| Crystal | Space group | Case | Theory | Remark | Result | measured |
|---|---|---|---|---|---|---|
| La8AsP3Sb4 | I4/mmm | - | MACE-MPA-0 (machine-learned potential) | - | shear modulus (Hill average) 37.75 GPa; Young's modulus (Hill average) 92.82 GPa; elastic constant C11 105.2 GPa; elastic constant C12 48.87 GPa; elastic constant C13 18.79 GPa; elastic constant C33 131.4 GPa | - |
| Ag2CdGeSSe3 | Cm | - | PET-OMAD-S+D3(BJ) (machine-learned potential) | - | shear modulus (Hill average) 13.16 GPa; Young's modulus (Hill average) 36.68 GPa; Poisson's ratio (Hill average) 0.393; longitudinal speed of sound in a polycrystal 3.586 km/s; transverse speed of sound in a polycrystal 1.504 km/s; elastic Debye temperature 175.8 K | - |
| InGa3PSb3 | Amm2 | - | DFT (PBEsol) | - | shear modulus (Hill average) 29.70 GPa; Young's modulus (Hill average) 75.34 GPa; Poisson's ratio (Hill average) 0.268; Vickers hardness (empirical estimate) 4.485 GPa; longitudinal speed of sound in a polycrystal 4.168 km/s; transverse speed of sound in a polycrystal 2.346 km/s | - |
| Hg2Mg3Se4Te | Imm2 | - | MACE-MPA-0 (machine-learned potential) | - | shear modulus (Hill average) 15.17 GPa; Young's modulus (Hill average) 40.38 GPa; Poisson's ratio (Hill average) 0.331; longitudinal speed of sound in a polycrystal 3.433 km/s; transverse speed of sound in a polycrystal 1.727 km/s; elastic Debye temperature 185.7 K | - |
| BiSbSe2Te | R-3m | - | PET-OMat-S+D3(BJ) (machine-learned potential) | - | shear modulus (Hill average) 19.50 GPa; Young's modulus (Hill average) 49.87 GPa; elastic constant C11 69.54 GPa; elastic constant C12 23.25 GPa; elastic constant C13 27.76 GPa; elastic constant C33 46.48 GPa | - |
| Hf3Bi2Sb | Cmcm | - | MACE-MPA-0 (machine-learned potential) | - | shear modulus (Hill average) 45.09 GPa; Young's modulus (Hill average) 114.5 GPa; Poisson's ratio (Hill average) 0.270; longitudinal speed of sound in a polycrystal 3.398 km/s; transverse speed of sound in a polycrystal 1.909 km/s; elastic Debye temperature 219.1 K | - |
| TaPtSi (tantalum platinum silicide) | Pnma | - | PET-OMat-S (machine-learned potential) | - | shear modulus (Hill average) 84.54 GPa; Young's modulus (Hill average) 224.7 GPa; Poisson's ratio (Hill average) 0.329; longitudinal speed of sound in a polycrystal 4.764 km/s; transverse speed of sound in a polycrystal 2.405 km/s; elastic Debye temperature 323.4 K | Debye temperature = 318 K (polycrystal, calorimetric, low-temperature specific heat) |
| Sr2MgHg3 intermetallic | Cm | - | PET-OMat-S (machine-learned potential) | - | shear modulus (Hill average) 9.52 GPa; Young's modulus (Hill average) 25.61 GPa; Poisson's ratio (Hill average) 0.345; longitudinal speed of sound in a polycrystal 2.326 km/s; transverse speed of sound in a polycrystal 1.131 km/s; elastic Debye temperature 122.0 K | - |
| antifluorite dilithium sulfide | - | - | optB88-vdW | - | shear modulus (Hill average) 33.78 GPa; Young's modulus (Hill average) 79.79 GPa; elastic constant C11 85.03 GPa; elastic constant C12 19.98 GPa; elastic constant C44 34.65 GPa | - |
| Cd3Hg3Se5Te | P3m1 | - | DFT (r2SCAN) | - | shear modulus (Hill average) 13.92 GPa; Young's modulus (Hill average) 38.13 GPa; elastic constant C11 72.44 GPa; elastic constant C12 39.96 GPa; elastic constant C13 34.50 GPa; elastic constant C33 76.22 GPa | - |
| Ge5Si4C3 | Pm | - | SevenNet-0 (machine-learned potential) | - | shear modulus (Hill average) 27.66 GPa; Young's modulus (Hill average) 72.28 GPa; Poisson's ratio (Hill average) 0.306; longitudinal speed of sound in a polycrystal 4.851 km/s; transverse speed of sound in a polycrystal 2.563 km/s; elastic Debye temperature 333.0 K | - |
| Ta2MoCo8Ni intermetallic | P3m1 | - | PET-OMat-S (machine-learned potential) | - | shear modulus (Hill average) 85.62 GPa; Young's modulus (Hill average) 224.6 GPa; elastic constant C11 342.1 GPa; elastic constant C12 131.0 GPa; elastic constant C13 127.8 GPa; elastic constant C33 329.4 GPa | - |
| Ca4BiSe2Cl | I4/mmm | - | DFT (LDA) | - | shear modulus (Hill average) 29.65 GPa; Young's modulus (Hill average) 73.77 GPa; elastic constant C11 116.2 GPa; elastic constant C12 15.05 GPa; elastic constant C13 16.22 GPa | - |
| MnFe2Pt2Co5 | P4/mmm | - | MACE-MPA-0 (machine-learned potential) | - | shear modulus (Hill average) 69.21 GPa; Young's modulus (Hill average) 184.0 GPa; elastic constant C11 227.0 GPa; elastic constant C12 134.7 GPa; elastic constant C13 171.8 GPa; elastic constant C33 208.7 GPa | - |
| MgCdZnHgTe4 | Pmm2 | - | DFT (PBEsol) | - | shear modulus (Hill average) 14.90 GPa; Young's modulus (Hill average) 40.02 GPa; Poisson's ratio (Hill average) 0.343; longitudinal speed of sound in a polycrystal 3.270 km/s; transverse speed of sound in a polycrystal 1.599 km/s | - |
| Cd3N2 | R-3c | - | PET-OMat-S (machine-learned potential) | - | shear modulus (Hill average) 32.23 GPa; Young's modulus (Hill average) 86.60 GPa; elastic constant C11 141.8 GPa; elastic constant C12 65.24 GPa; elastic constant C13 70.45 GPa; elastic constant C33 134.3 GPa | - |
| BaMg2Ag4 intermetallic | I4/mmm | - | SevenNet-0 (machine-learned potential) | - | shear modulus (Hill average) 14.26 GPa; Young's modulus (Hill average) 38.83 GPa; elastic constant C11 71.94 GPa; elastic constant C12 43.43 GPa; elastic constant C13 26.08 GPa; elastic constant C33 83.94 GPa | - |
| Pb4Sn2S3Te3 | P3m1 | - | PET-OMAD-S (machine-learned potential) | - | shear modulus (Hill average) 22.49 GPa; Young's modulus (Hill average) 58.24 GPa; elastic constant C11 76.12 GPa; elastic constant C12 24.80 GPa; elastic constant C13 40.68 GPa; elastic constant C33 61.45 GPa | - |
| NaSnF2I | P2_1/m | - | PET-MAD-S 1.6 (machine-learned potential) | - | shear modulus (Hill average) 12.64 GPa; Young's modulus (Hill average) 32.76 GPa; Poisson's ratio (Hill average) 0.296; longitudinal speed of sound in a polycrystal 3.153 km/s; transverse speed of sound in a polycrystal 1.696 km/s; elastic Debye temperature 197.7 K | - |
| LaHg2Zn intermetallic | Fm-3m | - | DFT (LDA) | - | shear modulus (Hill average) 4.89 GPa; Young's modulus (Hill average) 14.35 GPa; elastic constant C11 90.06 GPa; elastic constant C12 67.91 GPa; elastic constant C44 2.62 GPa; Poisson's ratio (Hill average) 0.468 | - |
| RbInP (rubidium indium phosphide) | C2/m | - | PET-MAD-S 1.6 (machine-learned potential) | - | shear modulus (Hill average) 18.55 GPa; Young's modulus (Hill average) 45.94 GPa; Poisson's ratio (Hill average) 0.238; longitudinal speed of sound in a polycrystal 3.505 km/s; transverse speed of sound in a polycrystal 2.054 km/s; elastic Debye temperature 220.4 K | - |
| TiZrCN | P4/mmm | - | PET-OMAD-S (machine-learned potential) | - | shear modulus (Hill average) 159.6 GPa; Young's modulus (Hill average) 390.3 GPa; elastic constant C11 462.4 GPa; elastic constant C12 179.2 GPa; elastic constant C13 88.59 GPa; elastic constant C33 477.2 GPa | TiZrCN (alloy, Fm-3m): Young's modulus = 430 GPa (sound velocity) |
| Mn5Fe intermetallic | Cmmm | - | PET-OMat-S (machine-learned potential) | - | shear modulus (Hill average) 77.29 GPa; Young's modulus (Hill average) 198.7 GPa; Poisson's ratio (Hill average) 0.285; longitudinal speed of sound in a polycrystal 5.633 km/s; transverse speed of sound in a polycrystal 3.088 km/s; elastic Debye temperature 457.0 K | - |
| Hf5Al3 | I4/mcm | - | PET-OMat-S (machine-learned potential) | - | shear modulus (Hill average) 41.11 GPa; Young's modulus (Hill average) 110.0 GPa; elastic constant C11 207.2 GPa; elastic constant C12 89.29 GPa; elastic constant C13 60.94 GPa; elastic constant C33 188.0 GPa | - |
| Sn3GeSi8 | Cm | - | PET-OMat-S (machine-learned potential) | - | shear modulus (Hill average) 27.92 GPa; Young's modulus (Hill average) 71.51 GPa; Poisson's ratio (Hill average) 0.281; Vickers hardness (empirical estimate) 4.216 GPa; longitudinal speed of sound in a polycrystal 5.121 km/s; transverse speed of sound in a polycrystal 2.828 km/s | - |
| Hf3Ta3Si4 (hafnium tantalum silicide) | Amm2 | - | PET-OMat-S (machine-learned potential) | - | shear modulus (Hill average) 110.8 GPa; Young's modulus (Hill average) 274.7 GPa; Poisson's ratio (Hill average) 0.240; longitudinal speed of sound in a polycrystal 5.256 km/s; transverse speed of sound in a polycrystal 3.076 km/s; elastic Debye temperature 395.8 K | - |
| SrY3Mg4 intermetallic | P4/mmm | same cell size and shape as SrCa3Mg4 | PET-OMat-S (machine-learned potential) | - | shear modulus (Hill average) 14.20 GPa; Young's modulus (Hill average) 35.78 GPa; elastic constant C11 53.75 GPa; elastic constant C12 1.18 GPa; elastic constant C13 20.11 GPa; elastic constant C33 33.41 GPa | - |
| Ir4HgIn3 | P4/mmm | - | MACE-MPA-0 (machine-learned potential) | doubtful: it relaxed to a cell whose proportions differ from the given one's by over 8% | shear modulus (Hill average) 46.12 GPa; Young's modulus (Hill average) 127.6 GPa; elastic constant C11 256.2 GPa; elastic constant C12 117.3 GPa; elastic constant C13 177.2 GPa; elastic constant C33 193.7 GPa | - |
| Fe8MnNi intermetallic | P3m1 | - | PET-OMat-S (machine-learned potential) | - | shear modulus (Hill average) 121.9 GPa; Young's modulus (Hill average) 294.5 GPa; elastic constant C11 352.0 GPa; elastic constant C12 93.42 GPa; elastic constant C13 62.89 GPa; elastic constant C33 367.8 GPa | - |
| BaAu2Si | R3m | - | MACE-MPA-0 (machine-learned potential) | - | shear modulus (Hill average) 12.08 GPa; Young's modulus (Hill average) 33.91 GPa; elastic constant C11 84.45 GPa; elastic constant C12 55.76 GPa; elastic constant C13 43.36 GPa; elastic constant C33 77.53 GPa | - |
| MgGa2Se2S2 | C2 | same cell size and shape as MgAl2Se2S2 | DFT (PBEsol) | - | shear modulus (Hill average) 19.42 GPa; Young's modulus (Hill average) 50.50 GPa; Poisson's ratio (Hill average) 0.300; longitudinal speed of sound in a polycrystal 4.142 km/s; transverse speed of sound in a polycrystal 2.212 km/s | - |
| ErIrSi3 (erbium iridium silicide) | I4mm | - | PET-OMat-S (machine-learned potential) | - | shear modulus (Hill average) 49.35 GPa; Young's modulus (Hill average) 131.4 GPa; elastic constant C11 170.2 GPa; elastic constant C12 104.2 GPa; elastic constant C13 97.53 GPa; elastic constant C33 239.1 GPa | - |